Calculated properties

## Mg<sub>3</sub>Cu<sub>5</sub>O<sub>8</sub> in Pm, monoclinic
DFT (LDA) results
mean distance between the copper site and the 4 closest atoms: 1.926 Å

## TaW6 in Fmmm, -1% biaxial strain in the (010) plane
EAM (force field) results
strain energy per atom: 5.426 meV per atom
mean in-plane stress (negative in compression): -5.507 GPa

## tetragonal SrSnO<sub>3</sub> in I4/mcm, tetragonal, under an applied pressure of 7.5 GPa
DFT-PBE results
crystal density: 6.444 g/cm^3
average nearest-neighbour interatomic distance: 2.154 Å
d<sub>min</sub>(Sn–any atom): 2.049 Å
measured: SrSnO3 (perovskite, Pnma) at ambient pressure: density 6.434 g/cm³ (from unit-cell volume)

## NbReS<sub>4</sub>, freestanding sheet, isotropic in-plane strain of +0.8%
HSE06@PBE results
calculated minimum direct band gap: 1.917 eV

## ordered Ga<sub>0.5</sub>Al<sub>0.5</sub>P in P-4m2, tetragonal, ε<sub>biax</sub> = +2.4% in the (110) plane, all other strains zero
GFN1-xTB (tight binding) results
strain energy per atom: 11.58 meV per atom
mean in-plane stress (negative in compression): 3.343 GPa

## TiMnCuP in I41/amd
DFT-PBE results
enthalpy of formation: -0.55 eV/atom

## HfPb in Pm-3m, cubic
r2SCAN+rVV10 results
cell volume per atom: 22.9 Å³/atom

## LiAsF<sub>6</sub> in R-3, rhombohedral
DFT-PBE results
cell volume per atom: 12.8 Å³/atom

## CeOS in F-43m, cubic
DFT-PBE results
cell volume per atom: 19.3 Å³/atom

## WSe2, sheet
LAK results
CBM depth below vacuum: 3.32 eV

## ordered InP<sub>0.25</sub>As<sub>0.5</sub>Sb<sub>0.25</sub> in Amm2, orthorhombic
GFN1-xTB (tight binding) results
cell volume per atom: 28.8 Å³/atom

## LiBiV4O12 in P-1, at 10 GPa
PBE0 results
calculated minimum direct band gap: 3.035 eV

## NaVO<sub>2</sub> in C2/m, monoclinic
DFT-PBEsol results
electronic DOS in a window of about ±0.4 eV centered on the Fermi energy: 0.549 states/eV per atom
highest spin moment of any atom: 1.484 μ_B
measured: ordered moment 0.98 μB (powder, for V)

## NbAs in P6<sub>3</sub>/mmc, hexagonal
revPBE results
electronic DOS in a window of about ±0.2 eV centered on the Fermi energy: 0.599 states/eV per atom

## TiMo2ReS8 in P3m1, (0001) plane strained biaxially by +1%
PBE+D3(BJ) results
strain along the (0001) plane normal: -0.309 %

## Cd<sub>3</sub>In<sub>2</sub>GeO<sub>8</sub> in Cm, monoclinic, +0.75% (001) biaxial strain
PW91 results
calculated minimum direct band gap: 0.411 eV